Computed values

r-boron nitride [R3m] by rev-vdW-DF2 -> E_f -1.35 eV/atom [measured: formation enthalpy = -247.6 kJ/mol (r-BN (rhombohedral), 298 K, derived from measured w-BN to r-BN transformation enthalpy, transformation enthalpy calorimetry)]
cubic strontium disilicide(001) slab, film thickness 6.5 Å by revTPSS (remark: doubtful: it includes the strain energy of another functional's geometry) -> specific surface energy 0.88 J/m^2
orthorhombic VW intermetallic [Cmmm], (010) face, film thickness 4.4 Å by PBEsol -> E_vac − EF 4.75 eV
2H-tantalum(IV) sulfide by rev-vdW-DF2 -> E_f -1.27 eV/atom [measured: formation enthalpy = -354 kJ/mol (powder, Kubaschewski's thermochemical tables)]